Computed values

[r2SCAN] Zr-Mn-Au compound Zr3Mn2Au (P4/mmm), (110) surface, 6.7 Å thick film: net moment = 0.57 μB per atom
[HSE06] cubic perovskite barium zirconate, Gd substituting for Ba, 25% Gd-doped: computed widest gap near the Fermi level = 4.764 eV, computed gap between filled and empty levels = 0.000 eV [lab value: undoped BaZrO3 (cubic perovskite, Pm-3m): band gap = 4.74 eV (UV-visible transmittance)]
[PBEsol] strontium palladium germanide (Sr3Pd2Ge4), thin film exposing the (110) face, slab thickness of about 8 Å, indexed in the ordered cell, Pd atoms nearest the surface replaced with Ni: mean distance to the nearest neighbour = 2.571 Å, height between the outermost atoms = 6.247 Å, distance from a replaced site to the nearest atom of the rest of the film = 2.264 Å
[PBEsol] Nb-Ir-Rh compound Nb2IrRh (P4/mmm): density of states within about 0.4 eV of the Fermi level = 0.823 states/eV per atom, shear modulus (Hill average) = 102.3 GPa, Young's modulus (Hill average) = 271.6 GPa, elastic constant C11 = 328.9 GPa, elastic constant C12 = 241.4 GPa, elastic constant C13 = 196.3 GPa
[r2SCAN] Sc6CoTe2 (P-62m), neutral Te-on-Sc antisite (13-fold site), 27-atom cell: mean outward shift of the defect site's first shell of neighbours = 0.116 Å, largest shift of a host atom = 0.581 Å
[HSE06] Ba5SSe4(100) (Immm), 9.2 Å thick film: computed band gap = 2.83 eV
[r2SCAN] La-Ni-Pt-Ga compound LaNiPt3Ga6 (P-6m2): density of states within about 0.4 eV of the Fermi level = 0.341 states/eV per atom, shear modulus (Hill average) = 48.96 GPa, Young's modulus (Hill average) = 131.5 GPa, elastic constant C11 = 200.8 GPa, elastic constant C12 = 112.0 GPa, elastic constant C13 = 111.8 GPa
[HISS] YCuP, (11-20) film, about 8 Å thick (on the ordered crystal's own axes), with Au for the outermost Cu: work function = 4.60 eV
[r2SCAN] Hf2MoPtSi2 (Pmc21), (010) surface, 15.4 Å film: mean distance to the nearest neighbour = 2.548 Å, distance between the film's outermost nuclei = 14.02 Å, shortest distance between two atoms = 2.406 Å
[PBEsol] Ca-Pt-Ga compound Ca3Pt2Ga9 (C2/m), Mg substituting for Ca (16-fold site), 1 of 6 replaced: substitution energy = 1.71 eV
[PBEsol] Sr-Mg-Rh compound SrMg2Rh (R3m), Ca substituting for Mg (site 1 of 2), 1 of 16 replaced: substitution energy = 0.18 eV
[PBEsol] lanthanum tantalum germanide (LaTaGe), thin film exposing the (100) face, thickness ≈ 8 Å, indices referred to the ordered cell: density of states within about 0.2 eV of the Fermi level = 0.893 states/eV per atom
[HISS] Pd-Au-In compound Pd8AuIn2 (Immm), (001) surface, 18.0 Å thick film: work function = 4.77 eV
[r2SCAN+rVV10] cesium potassium chloride (Cs3KCl4) (Cmmm), neutral vacant Cs site (site 2 of 2), cell size N_atoms = 32: computed widest gap near the Fermi level = 5.384 eV, computed gap between filled and empty levels = 0.000 eV
[PBEsol+DMFT] L12 Ni3Ge, As substituting for Ge, 12.5% As-doped: largest lasting moment of a d shell in the paramagnet = 0.072 μB, largest instantaneous moment of a d shell = 1.004 μB
[HSEsol] MnCo3 (I4/mmm), (100) surface, 3.5 Å film: net moment = 2.50 μB per atom